First-principles data

Within HSE06@PBE, a neutral O interstitial in In3GaP4 (space group P-43m) (32-atom cell) is found to have a computed widest gap near the Fermi level of 1.520 eV and a computed gap between filled and empty levels of 1.520 eV. Measurements on In0.75Ga0.25P (P63mc) find a band gap of 1.6 eV (nanostructure, 10 K, photoluminescence assigned to band-to-band emission).
Within SevenNet-0 (machine-learned potential), NbSb2O7F (space group Cmmm) is found to have a shear modulus (Hill average) of 100.9 GPa, a Young's modulus (Hill average) of 257.3 GPa, a highest zone-centre vibration of the computed cell of 811.7 cm⁻¹, a Poisson's ratio (Hill average) of 0.276, a longitudinal speed of sound in a polycrystal of 7.632 km/s and a transverse speed of sound in a polycrystal of 4.247 km/s.
Within PET-OMAD-S (machine-learned potential), the (11-20) face of Nb<sub>2</sub>Ta<sub>2</sub>C<sub>3</sub> (space group R3m) (4.7 Å slab) is found to have a surface energy of 3.35 J/m2.
Carbon substituting for arsenic (CAs) in AlGaNAs (space group P3m1) (11.1% C-doped) was studied in DFT-PBEsol, where its lattice constant a equals 3.511 Å, its lattice constant c equals 5.912 Å, its mean distance from the doped site to its 4 nearest neighbours equals 1.958 Å and its change in volume per atom equals -4.290 %.
Within HSEsol, Pb4SSeTe2 (space group P-1, no. 2) is found to have a computed band gap of 0.84 eV.
Within RPBE, gallium substituting for zinc (GaZn) (site 1 of 2) in ZnMgO<sub>2</sub> (space group P3m1) (substituted fraction x = 1/8) (remark: doubtful: it includes the strain energy of another functional's geometry) is found to have a substitution energy of 0.32 eV.
Within rev-vdW-DF2, a 2D slab of PtSnS<sub>4</sub> is found to have an ionization energy of 6.36 eV.
The (110) face of disilicon dinitride oxide (Si<sub>2</sub>N<sub>2</sub>O) (space group Cmc2<sub>1</sub>) (14.1 Å slab) was studied in DFT-PBEsol, where its mean distance to the nearest neighbour equals 1.660 Å, its distance between the film's outermost nuclei equals 12.52 Å and its shortest distance between two atoms equals 1.607 Å.
Within PBE0, Y3Al2InN6 (space group P31m) is found to have a computed widest gap near the Fermi level of 2.984 eV and a computed gap between filled and empty levels of 2.984 eV.
Within DFT-PBEsol, neutral antisite copper on the gallium sublattice (CuGa) in GaCuSTe (space group R3m) (calculated in a cell of 28 atoms) is found to have a largest shift of a host atom of 0.112 Å.
Within DFT-PBE, Co<sub>2</sub>WHfSi<sub>2</sub> (space group Pmc2<sub>1</sub>) is found to have a density of states within about 0.4 eV of the Fermi level of 0.518 states/eV per atom.
Within DFT-HSE06, T′-phase neodymium cuprate is found to have a computed band gap of 0.00 eV.
Within PBE+D3(BJ), the (010) face of ZnHgBeTe<sub>3</sub> (space group Cm) (4.3 Å slab) is found to have an ionization energy of 5.26 eV.
A neutral palladium vacancy (VPd) in PdTeSe (space group P3m1) (calculated in a cell of 27 atoms) was studied in DFT-r2SCAN, where its density of states within about 0.4 eV of the Fermi level equals 0.419 states/eV per atom.
A (001) surface slab of dicopper antimonide (Cu<sub>2</sub>Sb) (roughly 12 angstroms thick) was studied in optB88-vdW, where its work function equals 4.65 eV.
The (111) face of iron (Fe) (space group Fm-3m) (11.8 Å slab) was studied in DFT-r2SCAN (remark: doubtful), where its computed band gap equals 0.00 eV. Experiment gives bulk Fe (Im-3m) a band gap of 0 eV (a metal, no gap).
The (100) face of hafnium oxide (HfO<sub>2</sub>) (space group P4<sub>2</sub>/nmc) (7.1 Å slab) was studied in DFT-r2SCAN, where its ionization energy equals 6.12 eV.
Copper substituting for nickel (CuNi) in NiCoSi<sub>4</sub> (space group P4/mmm) (substituted fraction x = 1/4) was studied in MACE-MPA-0 (machine-learned potential), where its substitution energy equals 1.96 eV.
Within DFT-PBEsol, the (110) surface of Zr3Si (space group P42/n) (7.7 Å film) is found to have a computed band gap of 0.00 eV. In experiments on bulk Zr3Si (Ti3P type, P42/n), the band gap is 0 eV (a metal, no gap).
Nb<sub>2</sub>TaN<sub>3</sub> (space group Pmn2<sub>1</sub>) was studied in DFT-r2SCAN, where its density of states within about 0.4 eV of the Fermi level equals 0.079 states/eV per atom.
Within DFT-PBE, AgLi (space group R-3m) is found to have a density of states within about 0.4 eV of the Fermi level of 0.289 states/eV per atom, a Drude plasma energy (mean over directions) of 7.354 eV, a Drude plasma energy (in the basal plane) of 7.372 eV, a Drude plasma energy (along c) of 7.319 eV, a resistivity times mean free path, ρλ (mean over directions) of 10.16 10⁻¹⁶ Ω m² and a resistivity times mean free path, ρλ (in the basal plane) of 10.09 10⁻¹⁶ Ω m².
Mn<sub>2</sub>KAs<sub>2</sub> (space group I4/mmm) was studied in DFT-PBE, where its largest spin moment on one atom equals 2.939 μB.
cubic perovskite strontium titanate was studied in vdW-DF-C09, where its volume equals 11.9 Å³/atom. Experiment gives it a volume of 11.85 Å³/atom (diffraction).
SnTiMg<sub>2</sub>O<sub>6</sub> (space group R3) was studied in DFT-PBEsol, where its bulk modulus equals 160 GPa.
Ga<sub>3</sub>AlN<sub>4</sub> (space group Cm) was studied in DFT-PBE, where its shortest distance between two atoms equals 1.911 Å.
The (11-20) face of GaInSbAs (space group P3m1) (4.4 Å slab) was studied in DFT-HSE06, where its ionization energy equals 5.62 eV.
A neutral boron vacancy (VB) (site 2 of 4) in Fe<sub>2</sub>WB<sub>3</sub> (space group Amm2) (relative to the pure elements, supercell of 36 atoms) was studied in DFT-r2SCAN (remark: doubtful: it includes the strain energy of another functional's geometry), where its formation energy equals 0.79 eV.
Zn<sub>2</sub>HgSeTe<sub>2</sub> (space group P3m1) was studied in PET-MAD-S 1.6 (machine-learned potential), where its formation energy equals -0.48 eV/atom.
Within DFT (LDA), a neutral nitrogen vacancy (VN) in NbTaN<sub>2</sub> (space group P-6m2) (relative to the pure elements, supercell of 36 atoms) is found to have a formation energy of 5.41 eV.
Within DFT-PBE, Cd<sub>3</sub>Zn<sub>2</sub>MgO<sub>6</sub> (space group P3m1) is found to have an energy of mixing from MgZn5O6 and MgCd5O6 in the P3m1 structure of 31.69 meV/atom.
Within DFT-r2SCAN, In<sub>3</sub>Mg (space group I4/mmm) is found to have a volume of 24.3 Å³/atom.
Within DFT-PBE, the (11-20) face of SnPb<sub>2</sub>S<sub>2</sub>Se (space group P3m1) (6.4 Å slab) is found to have an electron affinity of 3.84 eV.